Calculated properties

| formula | symmetry | case | theory | mean atomic volume [A^3/atom] | experiment |
|---|---|---|---|---|---|
| GeSiO4 | Cmmm | +1% uniaxial strain along [100] | DFT (PBEsol) | 8.8 | - |
| rocksalt BaSe | - | - | DFT (PBE) | 37.2 | volume 35.94 Å³/atom (diffraction) |